Calculated properties

- rhombohedral Cs1 Po2 Y1 in R$\bar{3}$m: r²SCAN+rVV10 calculated band gap 1.3 eV
- Nb5Si3 in I4/mcm: r²SCAN mean atomic volume 16 Å^3/atom [experimental value: volume = 15.91 Å³/atom (diffraction)]
- niobium-doped MoS$_2$ containing 50 mol% WS$_2$, with a dopant concentration of 10^20.7 cm⁻³, after growth in 10^−3.5 bar of hydrogen at 925 °C and anion share 0.88 followed by annealing at 425 °C: VASP (PBEsol with hybrid band edges) (remark: hydrogen from H2 or its compound with the anion, whichever gives it the lower chemical potential) base-10 logarithm of the hole concentration per cm³ 20.70, base-10 logarithm of the equilibrium solubility in cm⁻³ 20.45, supersaturation (μ − μ$_{sat}$) 0.197 eV
- alpha-quartz SiO$_2$ in P3$_2$21, start: r²SCAN: GW (G₀W₀@r²SCAN) calculated band gap 9.8 eV [experimental value: band gap = 8.9 eV (hexagonal, direct)]
- Y2Ni2Sn in Immm: BEEF-vdW mean atomic volume 20 Å^3/atom
- tetragonal Ge2 Si1 V4 Zn1 in I4/mcm: r²SCAN mean atomic volume 14 Å^3/atom
- wurtz-stannite Ag$_2$CdSnS$_4$: r²SCAN calculated band gap 0.7 eV
- hexagonal Li1 Te3 Zr2 in P6$_3$/mmc, (10$\bar{1}$1)-oriented surface: r²SCAN+rVV10 (remark: perhaps lowered by a distortion) γ$_{surf}$ 0.7 J m-2
- monoclinic Br1 Cl1 Mn1 in P2/m: r²SCAN+rVV10 calculated E$_g$ (direct) 3.02 eV
- 1T-TiSe$_2$: r²SCAN+D4 sliding barrier ΔE$_{slide}$ 2.51 meV/Å^2, barrier height for layer gliding (at the higher-barrier gap where there are two) 2.51 meV/Å^2
- B20 FeGe in P213: r²SCAN maximum magnetic moment on an individual atom 2.26 μB, saturation magnetization 0.00 T, absolute value of the spin polarization at E$_F$ 0.0 %, energy advantage of parallel spin alignment over the best alternative arrangement -16 meV per magnetic atom [experimental value: ordered moment = 1 μB (cubic B20, for Fe, quoted from earlier work), saturation moment per atom = 0.5 μB (B20, bulk, field-saturated helimagnet)]
- AlN: AlN with 3 H added, in charge state +1, structure d13520: r²SCAN ΔE vs. initial structure -1.34 eV
- RbPd2S2 in I4/mmm, (103) surface: r²SCAN electron work function 4.3 eV
- rhombohedral C8 Pb2 Zr9 in R$\bar{3}$m, (0001)-oriented surface: r²SCAN+rVV10 electron work function 4.9 eV
- BaY2Au3Si3 in P-6m2: GGA-PBE formation energy -0.8 eV per atom
- BaNiN in P42/mmc, (100) surface: r²SCAN+rVV10 electron work function 2.2 eV
- cubic Be1 Pt2 in Fm$\bar{3}$m, (100)-oriented surface, different surface termination: GGA-PBE electron work function 5.0 eV
- orthorhombic Ge1 Li2 Mg1 Se4 in Pmn2$_1$: HSE calculated band gap 2.9 eV
- trigonal Ga1 S3 Sc1 in P$\bar{3}$m1: r²SCAN+rVV10 mean atomic volume 22 Å^3/atom
- tetragonal Cd1 Cu2 Mo2 Ti3 in P4/mmm: a learned potential, on a structure that the potential relaxed and DFT didn't volume after relaxation with a machine-learning interatomic potential instead of DFT 15.47 Å^3/atom, E$_f$ (MLIP energy and geometry, not DFT-relaxed) -0.050 eV per atom, ΔE$_{MLIP}$ vs. competing phases (MLIP-relaxed, not DFT-relaxed) 70 meV atom⁻¹
- rhombohedral KIO3 in R3m: G₀W₀@r²SCAN (with r²SCAN's spin-orbit coupling added) calculated lowest direct energy gap at the G0W0 level including spin–orbit interaction 4.51 eV, calculated E$_g$,dir − E$_g$ (G0W0+SOC) 0.00 eV
- Rh2GaTe in P4/nmm: GGA-PBE ρ 8.45 g/cm^3, energy relative to competing phases 34 meV atom⁻¹, cohesive energy E$_c$ 4.58 eV per atom, DOS(E$_F$) 0.55 per eV per atom
- Rh-on-Rh(100) growth (substrate temperature 500 K, deposition rate 0.02 ML/s): PBE hop and exchange barriers with kinetic Monte Carlo share of atoms swapped into the seed layer 0.0 %
- GaSe, doped with 10^16.6 cm⁻³ Zn and 10^16 cm⁻³ O, grown at 575 °C with anion share 1: our DFT code (r²SCAN) (remark: an upper limit) log₁₀ of the concentration of compensating charges in cm⁻³ 12